DFT results

Sr₂PdH₄ (No. 139) by rSCAN → calculated direct band gap 1.448 eV
SrPdGe₃ (No. 107) by LDA → formation energy -0.63 eV per atom
FeCoSi (No. 194) by LDA → electronic density of states near the Fermi level (within about 0.2 eV) 1.188 states/eV per atom, spin polarisation in the vicinity of the Fermi level -41.52 %, maximum local spin moment 1.778 μ_B
YAlO3 (Pnma), +3% biaxial strain in the (100) plane by HSE06+BSE → E_B of the lowest-lying direct exciton 0.638 eV, lowest bright exciton energy 6.403 eV, refractive index at λ = 589 nm from the Bethe–Salpeter equation 2.045; vs experimental value: unstrained YAlO3 (Pnma): refractive index = 1.96
Sc2AlSe (R3m), on the lattice of Sc2InSe by r²SCAN → mean NN distance 2.801 angstrom, mean bond length between the Al site and its 6 nearest neighbours 3.039 angstrom
VMnFeGa (P-43m) by r²SCAN (remark: doubtful: the run may have ended in a false, metastable or unconverged electronic or spin state) → lattice constant a 5.978 angstrom
RbFeSe₂ (No. 15) by PBEsol → maximum local spin moment 2.742 μ_B; vs experimental value: ordered moment = 2.66 μB (powder, for Fe, neutron diffraction)
Cs₂RbIrO₆ (No. 225) by MACE-MPA-0 (machine-learned potential) → atomic volume 20.6 Å^3/atom
Sn₃SeTe₂ (No. 15) by r²SCAN → mean bond length between the Sn site and its 6 nearest neighbours 3.131 angstrom
Li₃In₂ (No. 166), +1% biaxial strain in the (0001) plane, other dimensions held by r²SCAN (remark: doubtful: the differences between the cells may be largely numerical noise or rounding) → distance from lithium to the closest atom in its first coordination shell 2.779 angstrom
Ba₂Nb₅O₉ (No. 123), +2% biaxial strain in the (001) plane by HSE06 → calculated energy gap 0.00 eV
C₂H₇ClN₄O₅ (No. 14), at 4 GPa by r2SCAN+D3(BJ) → lowest optical-branch frequency at the BZ center (negative for an imaginary mode) 67.79 cm-1
NaO₂Cl (No. 63) by LDA → conduction-band effective mass 0.60 m₀
YSc4N5 (R-3m) by MACE-MPA-0 (machine-learned potential) → second-order elastic constant C44 147.3 GPa, Poisson's ratio (Voigt–Reuss–Hill average) 0.175, longitudinal wave velocity of the polycrystalline aggregate 9.091 km/s, polycrystalline transverse sound velocity 5.703 km/s, θ_D from elastic constants 812.4 K
Mg₃Cd₃S₄Se₂ (No. 156) by GAM → conduction-band effective mass 0.20 m₀
Y₅CoHg₄ (No. 123), at 0.5 GPa by HSE06 → electronic density of states near the Fermi level (within about 0.2 eV) 0.509 states/eV per atom, spin polarisation in the vicinity of the Fermi level 0.43 %, maximum local spin moment 1.813 μ_B